r²SCAN predicts that trigonal Cd3Zn5S6Te2 in P3m1, trigonal (biaxial ε_∥ = +1.6%, (0001) plane) has an energy relative to the unstrained cell of 4.198 meV/atom and a mean in-plane stress, positive in tension of 1.722 GPa.
rev-vdW-DF2 predicts that cubic SrGeCl6 in Fm-3m, cubic has a bulk modulus of 25 GPa.
PET-OMat-S (machine-learned potential) gives triclinic NiPtAg12 in P-1, triclinic (remark: without LO-TO splitting) a highest zone-center phonon frequency of 176 cm-1.
HSE06 predicts that Cd4MnPd5 in P4/mmm (spins alternating (110) planes) has a net magnetic moment of 0.0 μB/atom.
PBEsol predicts that orthorhombic ZnP2 in Pna21, orthorhombic has a hole mass (harmonic mean over directions) of 0.385 m_e. In the lab, ZnP2 (P21/c) shows a hole mass of 4.27 m_e (along a, exciton reflectivity and transmission spectra).
MS2 predicts that Mg2MnSe3 in Imm2 (at 4 GPa) has a mean electron effective mass of 0.95 m_e.
OFR2 predicts that Cu3Au-type PuPd3 (remark: not the ground state; doubtful: the cell isn't fully relaxed) has a density of states within about 0.4 eV of the Fermi level of 3.124 states/eV per atom and a largest spin moment on one atom of 0.034 μB. In experiments on PuPd3 (Pm-3m), the ordered moment is 0.8 μB (for Pu, below 24 K, by neutron diffraction).
PBEsol predicts that orthorhombic YbNiIn2 in Cmcm, orthorhombic (ε_[010] = -2%, uniaxial) has a density of states within about 0.2 eV of the Fermi level of 2.097 states/eV per atom, an energy relative to the unstrained cell of 1.781 meV/atom and a uniaxial stress, positive in tension of -1.651 GPa.
MS-B86bl gives tetragonal In3AuSb4 in P4/mmm, tetragonal a density of states within about 0.2 eV of the Fermi level of 0.512 states/eV per atom.
rev-vdW-DF2 gives demicheleite-(Br) (BiSBr) in Pnma, orthorhombic (biaxial ε_∥ = +3.6%, (010) plane) an energy relative to the unstrained cell of 7.301 meV/atom and a mean in-plane stress, positive in tension of 1.170 GPa.
PET-OMat-S (machine-learned potential) predicts that cubic MoMnIrGe in F-43m, cubic has a shear modulus (Hill average) of 90.85 GPa, a Young's modulus (Hill average) of 239.5 GPa, an elastic constant C11 of 315.1 GPa, an elastic constant C12 of 171.4 GPa, an elastic constant C44 of 106.2 GPa and a Poisson's ratio (Hill average) of 0.318.
PET-MAD-S 1.6 (machine-learned potential) predicts that cubic ZrAgF6 in Fm-3m, cubic has an elastic constant C11 of 23.18 GPa, an elastic constant C12 of 97.85 GPa and an elastic constant C44 of 5.18 GPa.